Simulation summary

ScCsO2 (space group Fd-3m, #227)
functional: DFT (r2SCAN)
volume per atom: 22.9 Å³ per atom

SiTe (space group R3m, #160)
functional: r2SCAN+D4
volume per atom: 26.0 Å³ per atom

MoWB (space group Fmmm, #69)
functional: DFT (PBEsol)
volume per atom: 12.0 Å³ per atom

RhSr2Ge (space group R3m, #160)
functional: optB86b-vdW
volume per atom: 32.1 Å³ per atom

Er2SiO5 (space group P21/c, #14)
functional: DFT (r2SCAN)
volume per atom: 12.1 Å³ per atom
experiment: volume = 12.28 Å³/atom (diffraction)

Ra2MgO3 (space group Immm)
functional: r2SCAN+rVV10
volume per atom: 18.8 Å³ per atom

Mg2C3 (space group C2/m, #12)
functional: DFT (r2SCAN)
volume per atom: 10.8 Å³ per atom

PbNa4O4 (space group Cmcm, #63)
functional: DFT (r2SCAN)
volume per atom: 15.6 Å³ per atom

MnSc2H6 (space group Fm-3m, #225)
functional: DFT (r2SCAN)
volume per atom: 7.6 Å³ per atom

LaPd2In2 (space group P21/m)
functional: DFT (r2SCAN)
volume per atom: 23.0 Å³ per atom

Hf4YN4 (space group I4/m, #87)
functional: DFT (r2SCAN)
volume per atom: 13.5 Å³ per atom

BiTlSe2 (space group R-3m, #166)
functional: DFT (r2SCAN)
volume per atom: 30.2 Å³ per atom

Ga2Pd6La3 (space group Im-3m, #229)
functional: DFT (r2SCAN)
volume per atom: 20.3 Å³ per atom

FeGaAl (space group I4mm)
functional: DFT (r2SCAN)
volume per atom: 12.9 Å³ per atom

Ta3PrO9 (space group P21/m, #11)
functional: DFT (r2SCAN)
volume per atom: 13.0 Å³ per atom
experiment: volume = 12.88 Å³/atom (diffraction)

K2Cr4O13 (space group Pc)
functional: r2SCAN+U
volume per atom: 15.9 Å³ per atom
experiment: volume = 15.71 Å³/atom (173 K, diffraction)

V2CuTe4 (space group Pm, #6)
functional: DFT (r2SCAN)
volume per atom: 25.1 Å³ per atom

GaFeMgO4 (space group P4122, #91)
functional: r2SCAN+U
volume per atom: 10.3 Å³ per atom

Nb5Ge3 (space group P63/mcm)
functional: r2SCAN+rVV10
volume per atom: 16.8 Å³ per atom

SrAu2GeSe4 (space group I222)
functional: DFT (r2SCAN)
volume per atom: 27.4 Å³ per atom

MnMgCl4 (space group R-3m, #166)
functional: r2SCAN+U+rVV10
volume per atom: 22.5 Å³ per atom

Ga3ZnCa2 (space group Cm, #8)
functional: DFT (r2SCAN)
volume per atom: 20.8 Å³ per atom

AlZnAu2 (space group P4mm, #99)
functional: DFT (r2SCAN)
volume per atom: 16.4 Å³ per atom

MgTeO4 (space group Pbcn, #60)
functional: DFT (r2SCAN)
volume per atom: 11.3 Å³ per atom